Calculated properties

NbGaF6 (space group P312) was studied in r²SCAN, where its average ion-clamped dielectric constant equals 2.54.

CdSb2 (space group I4122) was studied in r2SCAN+rVV10 and r2SCAN, where its average ion-clamped dielectric constant equals 18.42.

Within r2SCAN+rVV10 and r2SCAN, GaCuTeSe (space group I212121) is found to have an average ion-clamped dielectric constant of 10.75.

Within r²SCAN, alpha-HC(NH2)2SnI3 (space group Amm2) is found to have an average ion-clamped dielectric constant of 6.44. In the lab, HC(NH2)2SnI3 (Amm2) shows an electronic permittivity of 8 (film, doped, Drude-Lorentz fit of mid-infrared reflectance near 1710 cm-1).

Within r²SCAN, half-Heusler BiNiSc (space group F-43m) is found to have an average ion-clamped dielectric constant of 19.56.

SrCu2SnSe4 (space group I222) was studied in r2SCAN+rVV10 and r2SCAN, where its average ion-clamped dielectric constant equals 8.03.

Within r2SCAN+rVV10 and r2SCAN, wurtzite GaSb (space group P63mc) is found to have an average ion-clamped dielectric constant of 13.95. Measurements on GaSb (F-43m) find an electronic permittivity of 14.44.

NbBi3O7 (space group C2221) was studied in r²SCAN, where its average ion-clamped dielectric constant equals 6.34.

Ir2SrP2 (space group P3221) was studied in r²SCAN, where its average ion-clamped dielectric constant equals 32.72.

Within r²SCAN, Ga2Ba2O5 (space group Imma) is found to have an average ion-clamped dielectric constant of 4.25.

Sc4Ba3O9 (space group R-3m) was studied in r²SCAN, where its average ion-clamped dielectric constant equals 4.33.

Cu2O3 (space group Fdd2) was studied in r²SCAN, where its average ion-clamped dielectric constant equals 14.84.

BaTe3 (space group P-421m) was studied in r²SCAN, where its average ion-clamped dielectric constant equals 11.30, its average total dielectric constant (electronic + ionic) equals 21.5, its average polar optical phonon energy ħω_po equals 13 meV and its mean phonon frequency equals 11 meV.

W2SeS3 (space group Pm) was studied in r²SCAN, where its average ion-clamped dielectric constant equals 11.00, its average total dielectric constant (electronic + ionic) equals 11.0, its average polar optical phonon energy ħω_po equals 33 meV and its mean phonon frequency equals 32 meV.

Within r2SCAN+rVV10 and r2SCAN, GeSb4S7 (space group P-3m1) is found to have an average ion-clamped dielectric constant of 17.24.

RhAgBaF6 (space group P312) was studied in r²SCAN, where its average ion-clamped dielectric constant equals 2.54.